DFT results

compound	space group	case	functional	remark	result	experiment
cubic perovskite cesium calcium chloride	-	-	DFT (r2SCAN)	-	V/N 31.6 A^3/atom	-
γ′-Ni3Al	Pm-3m	-	RPBE	-	net spin moment 0.19 μB per atom	saturation moment per atom = 0.0563 μB (magnetization measurement)
modified-fluorite ruthenium(IV) oxide	-	-	r2SCAN+D4	-	V/N 9.4 A^3/atom	RuO2 (P42/mnm): volume = 10.46 Å³/atom (diffraction)
rhombohedral titanium trifluoride	R3̄c, no. 167	-	SCAN	-	V/N 14.9 A^3/atom	volume = 14.53 Å³/atom (diffraction)
δ-yttrium(III) sulfide	-	-	r2SCAN0	-	V/N 23.8 A^3/atom	volume = 23.57 Å³/atom (293 K, diffraction)
9R-barium ruthenate	R3̄m, no. 166	-	PBE0	-	computed minimum direct band gap 1.76 eV	-
cobalt triphosphide skutterudite	-	-	vdW-DF-cx	-	a-axis lattice constant 7.672 Å	a = 7.707 Å (skutterudite, 298 K)
hcp rhenium	-	-	optB88-vdW	-	compression modulus 362 GPa	bulk modulus = 372 GPa (hcp, earlier compression experiment)
barium manganite	P6₃mc, no. 186	on the r2SCAN+U structure	TASK	-	computed minimum direct band gap 2.76 eV	-
Ca₅(BO₃)₃F	Cm, no. 8	-	DFT (PBE)	-	a-axis lattice constant 8.182 Å; unit-cell parameter b 16.205 Å; unit-cell parameter c 3.567 Å; unit-cell angle β 100.79 °	a = 8.129, b = 16.051, c = 3.539 Å (diffraction structure determination, on the paper's own axes)
rock-salt europium telluride	-	-	PBE0	-	computed VBM–CBM gap 2.19 eV	band gap = 2.0 eV (4f-5d, optical spectroscopy)
hexagonal MnPtGa	P6₃/mmc, no. 194	-	DFT (PBE)	-	V/N 15.1 A^3/atom	volume = 15.08 Å³/atom (diffraction)
rubidium iron molybdate	P3̄m1, no. 164	-	DFT (PBE)	-	Fe spin moment 3.79 μ_B	RbFeMo2O8 (P-3): ordered moment = 3.9 μB (for Fe)
SrHI₃O₉	P2₁/c, no. 14	-	r2SCAN+D3	-	V/N 14.6 A^3/atom	-
HgSb₄S₈	C2/c, no. 15	-	DFT (PBEsol)	-	ΔHf -0.26 eV/atom	-
rock-salt europium(II) sulfide	Fm3̄m, no. 225	-	r2SCAN+D3	-	TO phonon wavenumber at the Brillouin zone centre 205 cm^-1	zone-centre TO phonon = 178 cm⁻¹ (300 K)
zinc-blende silver iodide	-	-	revPBE	of the electrons alone, at long wavelengths	index of refraction 2.19; birefringence δ 0.000	refractive index = 2.22 (sphalerite, at 589 nm); AgI (iodyrite, P63mc): size of the birefringence = 0.01 (single crystal, at 589 nm)
CeCu₂Si₂	I4/mmm, no. 139	-	optB88-vdW	-	effective isotropic shear modulus μ 70.2 GPa; isotropic Young's modulus 174 GPa; ν (polycrystalline) 0.238; c11 201 GPa; c12 49.4 GPa; c13 78.6 GPa	-
C15 LuFe2	Fd-3m	-	r2SCANh	-	Lu spin moment 0.56 μ_B; Fe spin moment 2.83 μ_B	ordered moment = 1.69 μB (polycrystal, for Fe, 4.2 K, 57Fe spin-echo NMR)
lead metasilicate	P2/c, no. 13	-	r2SCANh	-	V/N 14.9 A^3/atom	volume = 14.93 Å³/atom (diffraction)
CsCl-type CsI	Pm-3m	-	r2SCANh	-	top Γ-point phonon frequency ν_max with the long-range dipole-dipole (LO-TO) correction 85.5 cm^-1; Γ-point LO phonon wavenumber 85.5 cm^-1	zone-centre LO phonon = 85 cm⁻¹ (CsCl type, infrared reflectivity oscillator fit)
euclase (BeAlSiO₄(OH))	-	-	HSEsol	-	high-frequency dielectric constant 2.72	-
erbium phosphate	I4₁/amd, no. 141	-	HSEsol	without LO-TO splitting	highest phonon wavenumber at q = 0 (without LO–TO splitting) 1098 cm^-1	highest zone-centre phonon = 1058 cm⁻¹ (295 K, micro-Raman)
europium(II) tungstate	I4₁/a, no. 88	-	r2SCAN+D4	-	Eu spin moment 6.65 μ_B; W spin moment 0.07 μ_B	-
Ba2ZnSi2O7	C2/c	-	DFT (PBE)	-	ΔHf -2.74 eV/atom	-
cohenite (iron carbide)	-	-	DFT (LDA)	-	net spin moment 0.22 μB per atom	saturation moment per atom = 1.2 μB (cementite, 291 K, average per Fe atom at 18 C)
tin selenohypodiphosphate	P2₁/c, no. 14	-	r2SCAN+rVV10	-	a-axis lattice constant 6.852 Å; unit-cell parameter b 7.673 Å; unit-cell parameter c 11.909 Å; unit-cell angle β 124.36 °	a = 6.808, b = 7.682, c = 11.667 Å (single crystal, 293 K, single-crystal X-ray diffraction, on the paper's own axes)
hexagonal lanthanum oxysulfide	-	on the r2SCAN structure	r2SCANh	-	computed VBM–CBM gap 4.03 eV	-
gold monoselenide	C2/m, no. 12	-	RPBE	it relaxed far from the starting structure	ΔHf -0.17 eV/atom	formation enthalpy = -1.9 kcal/mol (α, 298 K)
YFe₃	R3̄m, no. 166	-	hybrid DFT (HSE06)	-	V/N 16.9 A^3/atom	-
cesium manganese bromide	P6₃/mmc, no. 194	-	r2SCANh	-	V/N 33.2 A^3/atom	volume = 32.76 Å³/atom (diffraction)
CuSe3Br	Pmna	-	r2SCAN, Reuss's bound at 300 K	-	compression modulus 14 GPa	-